DFT results

DFT-PBE run on F3La (space group Pnma) (remark: doubtful: the pseudopotential, basis or grid may have caused an error) finished: average electron effective mass = 0.85 m_e
mBJ run on tetragonal O3SrTi, -2.4% (001) biaxial strain (remark: doubtful) finished: direction-averaged hole mass mh (harmonic mean) = 1.907 m_e
PET-OMat-S (machine-learned potential) run on InN5Sc3Y (space group R3m) finished: heat of formation = -1.4 eV atom⁻¹
PBE+D3(BJ) run on HfMoS4 (space group P-6m2) (remark: without LO-TO splitting) finished: maximum zone-center phonon frequency (no LO-TO splitting) = 429 cm-1
optB88-vdW run on HfZr3N4 (space group Cmmm), +1.12% shear strain between [100] and [001] finished: electronic density of states near the Fermi level (within about 0.2 eV) = 0.335 states/eV per atom
DFT-PBE run on Si2CGe (space group R3m), +1.6% biaxial strain in the (0001) plane finished: mean atomic volume = 16 Å³ per atom
DFT-PBEsol run on AlMn (space group Pm-3m) finished: electronic density of states near the Fermi level (within about 0.2 eV) = 1.015 states/eV per atom, avg. Fermi velocity vF = 2.652 10⁵ m/s, spin polarization near EF = -82.97 %, max. atomic spin moment ms = 1.794 Bohr magnetons; vs measured: AlMn (τ, P4/mmm): ordered moment = 1.94 μB (for Mn)
DFT (r2SCAN) run on GeHfRh (space group P-62m), under uniaxial strain of -1% in the [0001] direction finished: unit cell dimension a = 6.596 Å, length of lattice vector c = 3.874 Å, ρ = 12.08 g/cc, nearest-neighbor distance averaged over all atoms = 2.605 Å, distance from hafnium to the closest atom in its first coordination shell = 2.761 Å, maximum distance from Hf to its first-shell neighbors = 3.409 Å; vs measured: unstrained GeHfRh (P-62m): a = 6.591, c = 3.882 Å (X-ray powder diffraction)